DFT results

Q: What does DFT (PBE) give for MnCoFe₆ (R-3m)?
A: The density of states within about 0.2 eV of the Fermi level is 0.870 states/eV per atom, the spin polarisation near the Fermi level is 36.77 % and the largest spin moment on one atom is 2.420 μB.

Task: estimate the PET-OMAD-S (machine-learned potential) result for WRu₃O₈ (C2/m) ((010) in-plane biaxial strain of -3%).
Answer: energy relative to the unstrained cell 12.00 meV/atom and mean in-plane stress, positive in tension -0.458 GPa

Task: estimate the DFT (PBEsol) result for Si₂CGe (P3m1) (-2.4% axial strain in the [0001] direction).
Answer: volume 15.0 Å³ per atom

Task: estimate the DFT (PBEsol) result for NaYF4 (R-3m).
Answer: bulk modulus 54 GPa

Task: estimate the MACE-MPA-0 (machine-learned potential) result for palladium ditelluride (PdTe₂) (P-3m1) (+2% (0001) biaxial strain, out-of-plane dimension fixed) (remark: without LO-TO splitting).
Answer: highest zone-center phonon 149 cm⁻¹

Q: What does PET-MAD-S 1.6+D3(BJ) (machine-learned potential) give for elemental selenium (Se) (P3₁21) ((0001) in-plane biaxial strain of +1.5%) (remark: doubtful: it relaxed to a cell whose proportions differ from the given one's by over 8%)?
A: The volume is 28.3 Å³ per atom.
In the lab, unstrained Se (P3221) shows a volume of 27.10 Å³/atom (diffraction).

Task: estimate the DFT (PBEsol) result for MnPtNi6 (P4/mmm) (+2% uniaxial strain along [110]) (remark: doubtful).
Answer: magnetic moment 0.83 μB per atom

Q: What does DFT (PBEsol) give for AlZnInO₄ (R3m)?
A: The hole mass (harmonic mean over directions) is 2.178 m_e.